Calculated properties

HSE06+D3(BJ) gives C₁₂H₁₆NiO₂S₈ [P1̄] (at p = 4 GPa) a lowest zone-center optical phonon frequency (negative if imaginary) of 64.48 cm⁻¹.
HSE06 gives U₂CoC₂ [I4/mmm] an atomic volume of 13.3 Å3/atom.
MACE-MPA-0 (machine-learned potential) predicts that Ga3BP4 [Amm2] has an atomic volume of 18.4 Å3/atom.
OFR2 gives Pb₂VMo₂Se₁₀ [P3̄m1] (remark: doubtful: it includes the strain energy of another functional's geometry) a ΔHf of -0.26 eV per atom.
r2SCAN+rVV10 predicts that PbSnS₂ [Amm2] has an electron band mass of 0.22 m₀.
PBEsol predicts that TaNbMn [Imma] (ferromagnetic (001) planes stacked antiferromagnetically) has a total magnetic moment per atom of 0.00 μB per atom.
PBEsol predicts that V5MnFe4 [P4/mmm] has a ΔHf of -0.20 eV per atom.
BLYP predicts that AgCo₄ [I4/m] has a N(E) within ~0.2 eV of EF of 0.953 states/eV per atom, a spin polarisation in the vicinity of the Fermi level of -68.44 % and a maximum atom-resolved spin moment of 1.609 μB.
PBEsol gives Ba2VO3 [C2/m] an atomic volume of 15.5 Å3/atom.
MACE-MPA-0 (machine-learned potential) predicts that CuBi₂O₆ [C2] has a bulk modulus B0 of 60 GPa.
r2SCAN predicts that Mg₅ZnSe₃Te₃ [P3m1] ((112̄0) biaxial strain, ε = -1.5%) has an electron band mass of 0.21 m₀.
PET-OMAD-S (machine-learned potential) predicts that TlCuSnTe₃ [P2₁/m] has an atomic volume of 28.7 Å3/atom.
HSE06 gives BeS [P4₂/mnm] a length of lattice vector a of 5.890 Å, a unit cell dimension c of 3.446 Å, a density of 2.282 g/cm3 and a mean NN distance of 2.081 Å. Measurements on BeS (ZnS type, F-43m) find a density of 2.36 g/cm³.
HSE12s gives ZrNb₂WC₄ [R3m] an atomic volume of 11.1 Å3/atom.
PBEsol gives CaLaPd2Pb2 [P-3m1] a C33 of 68.36 GPa, a C44 of 30.81 GPa, a Poisson's ratio (Hill) of 0.317, a longitudinal wave speed cL in a polycrystal of 3.377 km/s, a speed of sound (shear waves, polycrystal) of 1.750 km/s and a θD^el of 203.9 K.
r2SCAN predicts that V₂TiSi₂C₅ [P3m1] has a ΔHf of -0.11 eV per atom.
LDA gives TaSn₂SSe₅ [P3m1] ((0001) biaxial strain, ε = -1.5%) a calculated bandgap of 0.00 eV.
PBEsol predicts that Mg₃Lu₄Al [P4/mmm] has a N(E) within ~0.2 eV of EF of 0.829 states/eV per atom, a Voigt–Reuss–Hill shear modulus of 29.73 GPa, an isotropic Young's modulus in the Voigt–Reuss–Hill (VRH) scheme of 74.90 GPa, a C11 of 70.99 GPa, a C12 of 40.34 GPa and a C13 of 46.04 GPa.
EV93 predicts that beta-TeO₂ [Pbca] (-0.8% uniaxial deformation along [001]) has a calculated bandgap of 2.63 eV. Experiment gives unstrained TeO2 (Pbca) an optical gap of 3.7 eV (optical absorption).
HSE06+D3 gives InGaO₃ [Cmc2₁] a length of lattice vector a of 3.249 Å, a lattice parameter b of 15.17 Å, a unit cell dimension c of 5.155 Å, a density of 6.081 g/cm3, a mean NN distance of 1.905 Å and a shortest In–neighbor distance in the first coordination shell of 2.111 Å.
PBEsol predicts that C4H7BrINO2 [Cc] has an atomic volume of 14.2 Å3/atom.
PET-OMat-S (machine-learned potential) predicts that LaWO4 [I41/a] has an atomic volume of 14.7 Å3/atom.
PBEsol gives LiAgSr₂Te₂F₂ [P4̄m2] a lowest zone-center optical phonon frequency (negative if imaginary) of 56.26 cm⁻¹.
HSE06 gives CsLiFeS₂ [Cmme] (120° spiral magnetic order) a maximum atom-resolved spin moment of 3.382 μB.